Computed values

Within PBEsol+SOC, BaCe2Se3 (P-3m1) is found to have a net moment of 0.29 μB/atom.
CsLi2VO4 (I-42m) was studied in LDA+U (remark: doubtful), where its hole mass (harmonic mean over directions) equals 1.415 m_e.
Within r²SCAN, HfCoNiSi3 (R3m) (at 6 GPa) is found to have a volume of 14.0 Å³/atom.
ZrTaVSi6 (P2) was studied in SCAN+rVV10, where its calculated band gap equals 0.00 eV.
BaN2 (I4/mmm) was studied in PBEsol, where its volume equals 17.8 Å³/atom. When BaN2 (C2/c) is measured, the volume is 18.37 Å³/atom (295 K, diffraction).
Within TM, LiGaS2 (P-4m2) (remark: doubtful) is found to have a hole mass (harmonic mean over directions) of 0.675 m_e.
Rb2AuAs (Cmcm) was studied in AM05, where its calculated band gap equals 0.97 eV.
spinel Ni2GeO4 (at 16 GPa) was studied in HSE12s (remark: without LO-TO splitting), where its top optical phonon equals 871 cm-1.
Within GAM, Ag7Sn (Fm-3m) is found to have a lowest optical phonon at the zone centre (negative if imaginary) of 68.08 cm⁻¹.
Y3Co2Zn (P4/mmm) was studied in PBEsol+SOC, where its density of states within about 0.2 eV of the Fermi level equals 0.668 states/eV per atom, its largest spin moment on one atom equals 0.725 μB and its largest orbital moment on one atom, in size equals 0.056 μB.
Within r²SCAN, HfSi5C6 (R3) (-1.5% biaxial strain in the (0001) plane) (remark: without LO-TO splitting) is found to have a top optical phonon of 913 cm-1.
YScInN3 (I4mm) (-0.8% biaxial strain in the (001) plane) was studied in PBEsol on HSE06 bands + spin-orbit coupling (remark: doubtful), where its electron mobility at 300 K (mean over directions) equals 174.1 cm²/(V s), its electron mobility at 300 K (in the strained plane, on average) equals 260.6 cm²/(V s), its electron mobility at 300 K (normal to the strained plane) equals 1.173 cm²/(V s), its hole mobility at 300 K (mean over directions) equals 98.84 cm²/(V s), its hole mobility at 300 K (in the strained plane, on average) equals 142.2 cm²/(V s) and its hole mobility at 300 K (normal to the strained plane) equals 12.06 cm²/(V s).
Within PBEsol, SrPdPt2O6 (Cmmm) (+4.5% biaxial strain in the (100) plane) is found to have a volume of 12.8 Å³/atom.
ordered Si0.5Ge0.125Sn0.375 (Pmm2) (at 0.5 GPa) was studied in r²SCAN, where its longest distance from Ge to its first shell of neighbours equals 2.598 Å and its change in volume equals -0.728 %.
Within DSH, CsK2Rb2F5 (C2/m) is found to have a calculated band gap of 11.54 eV.
Within r²SCAN, Ba2ZnO3 (Pnma) (remark: doubtful) is found to have a hole mass (harmonic mean over directions) of 1.562 m_e.
Within B1WC, In3Al2AsSb4 (R3m) is found to have a calculated smallest direct gap of 0.347 eV.
AgPt3 (Pmmm) was studied in r²SCAN, where its density of states within about 0.2 eV of the Fermi level equals 1.178 states/eV per atom, its mean Fermi velocity equals 3.282 10⁵ m/s, its Drude plasma energy (mean over directions) equals 5.953 eV and its resistivity times mean free path, ρλ (mean over directions) equals 6.885 10⁻¹⁶ Ω m².
CsCuC2 (P42/mmc) was studied in r2SCAN+D3(BJ), where its calculated band gap equals 1.77 eV.
Rb6Cl2IBr3 (C2) was studied in r²SCAN, where its static permittivity equals 5.2.
Cs2AgCl7 (I4/mmm) (+2.4% uniaxial strain along [001], other dimensions held) was studied in PBEsol, where its lowest optical phonon at the zone centre (negative if imaginary) equals 33.08 cm⁻¹.
BaMgAsF (P4/nmm) was studied in vdW-DF-cx, where its volume equals 22.7 Å³/atom.
SrBi2HfO6 (R3) (at 3 GPa) was studied in r2SCAN+D3(BJ), where its volume equals 14.9 Å³/atom.
Ta3Pd2 (I4/mmm) was studied in EAM (force field), where its bulk modulus equals 171 GPa.
TiIrMgAl (F-43m) (on the lattice of TiIrZnAl) was studied in LDA, where its calculated band gap equals 0.87 eV.
ordered AlP0.5As0.5 (P3m1) (+2.4% biaxial strain in the (0001) plane) was studied in r²SCAN, where its lowest optical phonon at the zone centre (negative if imaginary) equals 95.86 cm⁻¹, its mean lattice thermal conductivity at 300 K equals 52.80 W/(m K), its lattice thermal conductivity across the c axis at 300 K equals 58.34 W/(m K), its lattice thermal conductivity along the c axis at 300 K equals 41.70 W/(m K) and its mean lattice thermal conductivity at 300 K with a single isotope of each element equals 52.80 W/(m K).
LaZrPd2Sb2 (P-3m1) was studied in PBEsol, where its lattice constant a equals 4.557 Å, its lattice constant c equals 7.291 Å, its density equals 8.695 g/cm³ and its mean distance to the nearest neighbour equals 2.814 Å.
MgSnSe2 (P3m1) was studied in r²SCAN, where its density equals 4.452 g/cm³, its mean distance to the nearest neighbour equals 2.647 Å, its lattice constant a equals 4.197 Å, its lattice constant c equals 7.357 Å and its mean distance from the Se site to its first shell of neighbours equals 2.689 Å.
ZrMoGe4 (Cmmm) (on the lattice of WMoGe4) was studied in OFR2, where its calculated band gap equals 0.00 eV.
Within MACE-MPA-0 (machine-learned potential), CuCdAlS3 (Cm) (+2% biaxial strain in the (001) plane, other dimensions held) (remark: without LO-TO splitting) is found to have a top optical phonon of 415 cm-1.
Within PBEsol, W2AuPd3 (Pmm2) (+2.4% uniaxial strain along [001], other dimensions held) is found to have a lowest optical phonon at the zone centre (negative if imaginary) of 70.03 cm⁻¹.
Within r²SCAN, MgCdZn2Te4 (Amm2) is found to have a lowest optical phonon at the zone centre (negative if imaginary) of 36.05 cm⁻¹, a mean electronic relative permittivity of 6.967 and a long-wavelength refractive index (mean over directions) of 2.639.